First-principles data

- Ca4AuZn (P4/mmm, tetragonal): HSEsol density of states within about 0.2 eV of the Fermi level 0.691 states/eV per atom
- ω-Ti, -1.5% uniaxial strain along [0001]: PBEsol density of states within about 0.2 eV of the Fermi level 0.987 states/eV per atom, mean Fermi velocity 2.226 10⁵ m/s, energy relative to the unstrained cell 2.878 meV/atom, uniaxial stress, positive in tension -3.710 GPa
- Sc3Al (I4/mmm, tetragonal), on the lattice of Sc3Ga: PBEsol density of states within about 0.2 eV of the Fermi level 1.181 states/eV per atom, mean Fermi velocity 1.973 10⁵ m/s, Drude plasma energy (mean over directions) 2.870 eV, Drude plasma energy (in the basal plane) 2.582 eV, Drude plasma energy (along c) 3.372 eV, resistivity times mean free path, ρλ (mean over directions) 16.30 10⁻¹⁶ Ω m²
- L12 Ni3Fe (Pm-3m), -3% uniaxial strain along [110]: OFR2 density of states within about 0.2 eV of the Fermi level 0.707 states/eV per atom, mean Fermi velocity 3.177 10⁵ m/s, spin polarisation near the Fermi level -58.32 %, largest spin moment on one atom 2.935 μB; vs experiment: unstrained Ni3Fe (Pm-3m): ordered moment = 3 μB (for Fe, ordered alloy, approximate value, neutron scattering)
- tetragonal Mn3Ga, +2% uniaxial strain along [001]: LDA density of states within about 0.2 eV of the Fermi level 0.739 states/eV per atom, mean Fermi velocity 2.909 10⁵ m/s, spin polarisation near the Fermi level -63.82 %, largest spin moment on one atom 3.487 μB; vs experiment: unstrained Mn3Ga (I4/mmm): ordered moment = 2 μB (powder, for Mn, neutron diffraction)
- Sr2CuO3 (Immm, orthorhombic), +2.4% biaxial strain in the (001) plane, other dimensions held: EV93 density of states within about 0.2 eV of the Fermi level 0.120 states/eV per atom
- Ti2AlN MAX phase, +0.5% biaxial strain in the (0001) plane: optB86b-vdW density of states within about 0.2 eV of the Fermi level 0.475 states/eV per atom, energy relative to the unstrained cell 0.574 meV/atom, mean in-plane stress, positive in tension 1.622 GPa
- RuNi2Cu (P-6m2): OFR2 density of states within about 0.2 eV of the Fermi level 1.077 states/eV per atom, mean Fermi velocity 3.203 10⁵ m/s
- BaAgSn (P-6m2, hexagonal): HSE06 density of states within about 0.2 eV of the Fermi level 0.445 states/eV per atom, mean Fermi velocity 5.540 10⁵ m/s
- YHfAs (P4/nmm, tetragonal): r2SCAN-L density of states within about 0.2 eV of the Fermi level 0.747 states/eV per atom
- La2InCu (Fm-3m, cubic), on the lattice of La2AgCu: HSE06 density of states within about 0.2 eV of the Fermi level 0.760 states/eV per atom, mean Fermi velocity 2.876 10⁵ m/s
- ScW5 (Cmmm, orthorhombic): vdW-DF-cx density of states within about 0.2 eV of the Fermi level 0.634 states/eV per atom
- IrSnTe4 (C2/m, monoclinic), +1.5% uniaxial strain along [001]: r2SCAN density of states within about 0.2 eV of the Fermi level 0.438 states/eV per atom, energy relative to the unstrained cell 1.771 meV/atom, uniaxial stress, positive in tension 1.340 GPa
- RhPt2Al4 (R-3m, rhombohedral): optPBE-vdW density of states within about 0.2 eV of the Fermi level 0.171 states/eV per atom
- Ta4AuSiC2 (P-6m2, hexagonal): PBEsol density of states within about 0.2 eV of the Fermi level 0.462 states/eV per atom, shear modulus (Hill average) 92.70 GPa, Young's modulus (Hill average) 245.8 GPa, elastic constant C11 325.8 GPa, elastic constant C12 155.5 GPa, elastic constant C13 207.5 GPa
- Sr2PtAl (R3m, rhombohedral), +2% uniaxial strain along [11-20], other dimensions held: r2SCAN+SOC density of states within about 0.2 eV of the Fermi level 0.784 states/eV per atom, mean Fermi velocity 4.255 10⁵ m/s
- La2AgCd3 (P-6m2, hexagonal), at 1.5 GPa: OFR2 density of states within about 0.2 eV of the Fermi level 0.685 states/eV per atom
- YCo (Cmcm, orthorhombic), on the lattice of YGe: r2SCAN density of states within about 0.2 eV of the Fermi level 0.973 states/eV per atom, mean Fermi velocity 2.680 10⁵ m/s, spin polarisation near the Fermi level -38.48 %, largest spin moment on one atom 1.517 μB
- Hf3Mn2Pd (P4/mmm, tetragonal): r2SCAN+SOC density of states within about 0.2 eV of the Fermi level 0.396 states/eV per atom
- Sb3Al2AsN2P2 (Cm, monoclinic), on the lattice of In3Al2AsN2P2: PBEsol density of states within about 0.2 eV of the Fermi level 0.275 states/eV per atom
- HfAg2Au (I4/mmm): optB88-vdW density of states within about 0.2 eV of the Fermi level 0.532 states/eV per atom, mean Fermi velocity 4.681 10⁵ m/s
- Pb2CdSnTe4 (P4mm, tetragonal), -1.6% biaxial strain in the (110) plane: r2SCAN density of states within about 0.2 eV of the Fermi level 0.070 states/eV per atom, energy relative to the unstrained cell 6.451 meV/atom, mean in-plane stress, positive in tension -2.079 GPa
- Sr3PdAs4 (Immm, orthorhombic), +2.4% biaxial strain in the (001) plane, other dimensions held: PBEsol density of states within about 0.2 eV of the Fermi level 0.306 states/eV per atom, energy relative to the unstrained cell 11.10 meV/atom, mean in-plane stress, positive in tension 2.663 GPa
- CSi5 (Imm2): SCAN+rVV10 density of states within about 0.2 eV of the Fermi level 0.044 states/eV per atom